NbInS2, (11-20) film, about 8 Å thick
functional: HSE
computed band gap E_g: 0.00 eV

CaZnSi(112̄0) surface (space group P6₃/mmc, hexagonal), 4.2-Å-thick slab
functional: LDA
computed band gap E_g: 0.00 eV

La₆AlTe₂(101̄0) surface (space group P6̄2m, hexagonal), 7.5-Å-thick slab
functional: GGA-PBEsol
computed band gap E_g: 0.00 eV

ordered Hf₀.₅Ti₀.₅As₀.₅P₀.₅(112̄0) surface (space group P3̄m1, trigonal), 5.4-Å-thick slab
functional: HSE
computed band gap E_g: 0.00 eV

BeAg2SnSe4 (space group I-4), (100) surface, 11.8 Å film
functional: HSE
computed band gap E_g: 0.00 eV

ordered Ga₀.₂Al₀.₈As₀.₂Sb₀.₈(112̄0) surface (space group R3m, rhombohedral), 6.4-Å-thick slab
functional: r²SCAN
computed band gap E_g: 0.36 eV

NiAs-type NiPo
functional: HSE12s
computed band gap E_g: 0.00 eV

TaW₃Mo₈ (space group Immm, orthorhombic)
functional: r2SCAN+SOC
computed band gap E_g: 0.00 eV

Cd2STe (space group Pmn21), (100) surface, 13.1 Å film
functional: BLYP+D3
computed band gap E_g: 1.44 eV

ordered Sn₂.₅Si₀.₅N₄ (space group R3̄m, rhombohedral)
functional: HSE
computed band gap E_g: 1.74 eV

SrGaSi(112̄0) surface (space group P6̄m2, hexagonal), 16.6-Å-thick slab
functional: GGA-PBEsol
computed band gap E_g: 0.00 eV

TlNiGaF₆(112̄0) surface (space group P312, trigonal), 5.2-Å-thick slab
functional: HSE
computed band gap E_g: 5.40 eV

Ti2VMo2 (space group R-3m), (0001) surface, 18.0 Å film
functional: HSE
computed band gap E_g: 0.00 eV

KGdS₂(112̄0) surface (space group R3̄m, rhombohedral), 8.1-Å-thick slab
functional: HISS
computed band gap E_g: 3.57 eV
experiment: KGdS2 (R-3m): band gap = 3.76 eV (doped, band edge in photoluminescence excitation)

Bi₂Pd (space group Fm3̄m, cubic)
functional: HSE
computed band gap E_g: 0.00 eV
experiment: Bi2Pd (C2/m): band gap = 0 eV (a metal, no gap)

Nb₄MnFe₃ (space group Im3̄m, cubic)
functional: HISS
computed band gap E_g: 0.00 eV

BaMgZn₂Ga₂(112̄0) surface (space group P3̄m1, trigonal), 8.8-Å-thick slab
functional: GGA-PBEsol
computed band gap E_g: 0.00 eV

Mn2Ge (space group I4/mmm), (100) surface, 8.8 Å film
functional: HSE
computed band gap E_g: 0.00 eV

Be₂Re, (10-10) film, thickness ≈ 11 Å, Ga substituted for the outermost Be
functional: MS-PBEl
computed band gap E_g: 0.00 eV

Ba₂Se₃(010) surface (space group Cmc2₁, orthorhombic), 17.6-Å-thick slab
functional: HSE
computed band gap E_g: 2.35 eV

Zr3RuRh2 (space group P-3m1), (10-10) surface, 4.0 Å film
functional: GGA-PBEsol
computed band gap E_g: 0.00 eV

ZrPtSe₄ (space group C2/m, monoclinic), sheet, 1L
functional: EV93
computed band gap E_g: 0.78 eV

SrHSBr(112̄0) surface (space group P6₃mc, hexagonal), 11.7-Å-thick slab
functional: r²SCAN
computed band gap E_g: 4.32 eV

La₄Y₃AlO₁₂ (space group P1̄, triclinic)
functional: HSE
computed band gap E_g: 5.92 eV

LaAu(001) surface (space group Pnma, orthorhombic), 11.8-Å-thick slab
functional: HSE
computed band gap E_g: 0.00 eV

CoSe₂(001) surface (space group C2/m, monoclinic), 8.0-Å-thick slab
functional: HSE03
computed band gap E_g: 0.00 eV
experiment: bulk CoSe2 (phase not stated): band gap = 0 eV (a metal, no gap)

ordered SrSi₀.₂₅Ge₀.₇₅F (space group Pm, monoclinic)
functional: r²SCAN
computed band gap E_g: 0.86 eV

Ga₃BNAs₃ (space group Cm, monoclinic)
functional: r²SCAN
computed band gap E_g: 0.00 eV

Ti₄In(010) surface (space group Immm, orthorhombic), 5.8-Å-thick slab
functional: HSE
computed band gap E_g: 0.00 eV

Mg₂PdSn₂, (101) film, approximately 9 Å thick, indexed in the ordered unit cell, with Zn on the outermost Mg sites
functional: GGA-PBEsol
computed band gap E_g: 0.00 eV

Ga3NP2 (space group Imm2)
functional: GGA-PBEsol
computed band gap E_g: 0.27 eV

RaBe₂P₂ (space group I4/mmm, tetragonal)
functional: HISS
computed band gap E_g: 1.21 eV